Compound & Space group & Case & Functional & Calculated Eg (direct) [eV] & measured \\
\hline
tetragonal PbTiO₃ & - & - & HSE06 & 3.553 & - \\
HfSSe & C2/m & - & HSE06@PBE & 1.211 & - \\
MgZnO₂ & P6̄m2, #187 & - & GW (G0W0@PBE) & 3.755 & MgZnO2 (alloy, P63mc): band gap 4.5 eV (film) \\
ScGe₂SbTe₅ & P3m1, #156 & - & LDA & 0.442 & - \\
GaP & P6₃mc, #186 & in the unit cell of GaAs & PW91 & 0.829 & GaP (P63mc): band gap 2.19 eV (nanostructure, film, 10 K, photoluminescence excitation) \\
YSi₂TaO₈ & I4̄m2, #119 & under +4.5% shear between [001] and [110] & HSE06@PBE & 5.700 & - \\
rocksalt PbTe & - & +1% isotropic strain within the (001) plane & TASK & 1.621 & unstrained PbTe (rocksalt, Fm-3m): smallest direct gap 0.32 eV (300 K) \\
wurtzite AlP & P63mc & - & HSE06 & 3.242 & AlP (F-43m): smallest direct gap 3.62 eV (experimental value from Madelung's handbook) \\